[GGA-PBEsol] monoclinic Nb₆C₅ (remark: doubtful: it includes the strain energy of another functional's geometry): formation energy = -0.73 eV per atom
[PET-MAD-S 1.6 (machine-learned potential)] cubic intermetallic LaAu (space group Pm3̄m, #221): formation energy = -0.81 eV per atom
[LDA] orthorhombic cobalt nickel germanide CoNiGe₂ (space group Pmn2₁, #31), (010) surface plane, 21.3 Å film: density of states within about 0.2 eV of the Fermi level = 0.630 states/eV per atom
[GGA-PBEsol] trigonal intermetallic Co₂Cu (space group P3̄m1, #164), (112̄0) surface plane, 4.9 Å film: work function = 4.48 eV
[LDA] α-germanium(II) selenide, 2D form, 2 layers: calculated smallest direct gap = 0.927 eV [lab value: GeSe (Pnma): smallest direct gap 1.52 eV (nanostructure, 4 layers, diffuse reflectance)]
[r²SCAN] monoclinic magnesium cadmium zinc sulfide MgCdZn₂S₄ (space group Cm, #8): shortest distance between two atoms = 2.316 Å
[GGA-PBE] hexagonal tantalum(IV) carbide (TaC) (space group P6₃mc, #186) (remark: doubtful): density of states within about 0.2 eV of the Fermi level = 0.353 states/eV per atom
[GGA-PBE] rhombohedral Zr₃CN (space group R3c, #161), neutral Oᵢ, 30-atom cell: largest shift of a host atom = 0.110 Å
[GGA-PBEsol] monoclinic tantalum niobium phosphide TaNbP₂ (space group Pc, #7): lowest optical phonon at the zone centre (negative if imaginary) = 137.3 cm⁻¹
[MACE-MPA-0 (machine-learned potential)] orthorhombic tantalum titanium carbide Ta₂TiC₃ (space group Immm, #71), (001) surface plane, 9.4 Å film: surface energy = 3.19 J/m²
[GGA-PBEsol] hexagonal platinum palladium silicide PtPdSi (space group P6̄2m, #189), (101̄0) surface plane, 11.1 Å film: work function = 4.95 eV
[GGA-PBE] orthorhombic intermetallic MnFePtNi₅ (space group Pmm2, #25), Cu_Pt (next to 4 Mn, 6 Ni and 2 Pt), 1 in 4: lattice constant a = 3.625 Å, lattice constant b = 7.229 Å, lattice constant c = 7.227 Å, mean distance from the doped site to its 12 nearest neighbours = 2.605 Å, change in volume per atom = -1.057 %
[LDA] trigonal magnesium cadmium telluride MgCdTe₂ (space group P3m1, #156), Sb_Mg, 1 in 9 (remark: doubtful: the moment doesn't fit the electron count, so bands are partly filled on this k-mesh): net spin moment of the cell = 0.500 μB, largest spin moment on one atom = 0.215 μB
[MACE-MPA-0 (machine-learned potential)] orthorhombic Sc₃SN₂ (space group Immm, #71): volume = 13.3 Å³ per atom
[AM05] rhombohedral silver tin diselenide (AgSnSe₂) (space group R3̄m, #166), Cl_Se, 1 in 14: density of states within about 0.4 eV of the Fermi level = 0.291 states/eV per atom
[LDA] trigonal Sn₂S₃Se (space group P3m1, #156), neutral Hᵢ, 24-atom cell, from the pure elements: formation energy = 0.15 eV
[r²SCAN+D3(BJ)] Y2ScGaN4 (space group R3m), neutral O interstitial, 32-atom cell, from the pure elements (remark: doubtful: it includes the strain energy of another functional's geometry): formation energy = -0.04 eV
[LDA] tetragonal boron nitride (BN) (space group I4̄m2, #119), under -2% of biaxial strain in the (001) plane: calculated widest gap near the Fermi level = 4.264 eV, calculated gap between filled and empty levels = 4.264 eV [lab value: unstrained BN (hexagonal, P63/mmc): band gap 5.8 eV (298 K)]
[optB88-vdW] B1 lithium chloride, (110) surface plane, 7.2 Å film: electron affinity = 1.57 eV
[r²SCAN] trigonal intermetallic AuCuSn₂ (space group P3m1, #156), Li_Cu (site 3 of 3), 1 in 9: density of states within about 0.4 eV of the Fermi level = 0.307 states/eV per atom
[HSE06@PBE] Zn2STe (space group R3m), neutral Zn-on-Te antisite, 28-atom cell: calculated gap between filled and empty levels = 0.927 eV
[RPBE+SOC] orthorhombic vanadium-gallium (V₃Ga) (space group Cmmm, #65), (010) surface plane, 6.2 Å film: density of states within about 0.2 eV of the Fermi level = 1.217 states/eV per atom
[GGA-PBE] GeSi11 (space group Cm): calculated widest gap near the Fermi level = 0.600 eV, calculated gap between filled and empty levels = 0.600 eV
[GGA-PBE] monoclinic Sn₂GeSi (space group C2/m, #12), (110) surface plane, 6.1 Å film, hydrogen-capped: distance between the film's outermost nuclei other than H = 4.650 Å, shortest distance between two atoms other than H = 2.364 Å